Calculated properties

According to GFN1-xTB (tight binding), W3ReS8 (space group Pmm2) (-1.2% uniaxial strain along [001]) (remark: doubtful: it relaxed to a cell whose proportions differ from the given one's by over 8%) has a volume of 17.0 A^3/atom.

According to PET-OMat-S (machine-learned potential), HgZn₂SeTe₂ (space group P3m1, #156) has a volume of 29.9 A^3/atom.

According to DFT (PBEsol), ordered TiSi₀.₅Ge₀.₅ (space group P6̄m2, #187) has a volume of 16.9 A^3/atom.

According to optB88-vdW, Cu₃In₂AlO₆ (space group C2/m, #12) (uniaxial strain ∥ [100]: -1%) has a volume of 13.0 A^3/atom.

According to DFT (PBEsol), LaYAl2O6 (space group R32) (-2% biaxial strain in the (10-10) plane) has a volume of 10.2 A^3/atom.

According to PBE+D3(BJ), rock-salt HgO (space group Fm3̄m, #225) has a volume of 14.6 A^3/atom. In experiments on HgO (Imm2), the volume is 16.13 Å³/atom (diffraction).

According to DFT (PBE), AgCd₂AlO₄ (space group P2/m, #10) has a volume of 12.5 A^3/atom.

At the PET-OMat-S (machine-learned potential) level, delta-TiN ((001) biaxial strain, ε = +1.5%) shows a volume of 9.8 A^3/atom. Experimentally, unstrained TiN (Fm-3m) has a volume of 9.49 Å³/atom (diffraction).

According to DFT (r2SCAN), Fe (space group Fm3̄m, #225) (remark: doubtful) has a volume of 9.9 A^3/atom. In experiments on Fe (Im-3m), the volume is 11.78 Å³/atom (diffraction).

According to DFT (PBE), LiAs (space group P4/mmm, #123) has a volume of 16.3 A^3/atom. In the lab, LiAs (P21/c) shows a volume of 18.01 Å³/atom (diffraction).

According to PET-MAD-S 1.6+D3(BJ) (machine-learned potential), KSrCO₃F (space group P6̄m2, #187) (uniaxial strain ∥ [0001]: +0.75%) has a volume of 15.9 A^3/atom. Experiment gives unstrained KSrCO3F (P-6m2) a volume of 16.07 Å³/atom (293 K, diffraction).

At the DFT (PBEsol) level, ordered Rb₀.₅Li₀.₅Ta₀.₅Nb₀.₅O₃ (space group R3m, #160) shows a volume of 12.8 A^3/atom.

At the PET-OMat-S (machine-learned potential) level, ZrWMo₂N₄ (space group P3̄m1, #164) shows a volume of 10.6 A^3/atom.

According to DFT (r2SCAN), TiSi (space group Cmmm, #65) has a volume of 14.4 A^3/atom.

According to DFT (r2SCAN), stishovite (SiO₂) (space group P4₂/mnm, #136) (uniaxial strain ∥ [110]: +1.2%) has a volume of 7.9 A^3/atom. In experiments on unstrained SiO2 (P42/mnm), the volume is 7.75 Å³/atom (diffraction).

According to rev-vdW-DF2, MnFeBr₆ (space group R3, #146) has a volume of 26.4 A^3/atom.

According to PET-OMat-S (machine-learned potential), zinc-blende AlP (space group F-43m) (+1% biaxial strain in the (111) plane) has a volume of 21.2 A^3/atom.

According to DFT (PBEsol), ordered Lu₂In₂Al₀.₅Ga₀.₅N₅ (space group Pm, #6) has a volume of 12.1 A^3/atom.

According to DFT (r2SCAN), TaAs (space group I4₁md, #109) has a volume of 17.4 A^3/atom.

At the DFT (LDA) level, ordered Ge₀.₂₅Si₀.₇₅ (space group R3m, #160) (under 2 GPa) shows a volume of 19.6 A^3/atom.

According to DFT (PBEsol), Ag₃Cd (space group P6₃/mmc, #194) has a volume of 17.3 A^3/atom.

At the GFN1-xTB (tight binding) level, ordered WS₀.₇₅Se₁.₂₅ (space group P3m1, #156) ((0001) biaxial strain, ε = -2%) shows a volume of 17.5 A^3/atom.

At the RPBE level, Pb₂HfSnO₆ (space group P4/mmm, #123) shows a volume of 14.7 A^3/atom.

At the DFT (r2SCAN) level, ordered BaZr₀.₅Ti₀.₅O₃ (space group P4/mmm, #123) ((110) biaxial strain, ε = +1%) shows a volume of 14.0 A^3/atom.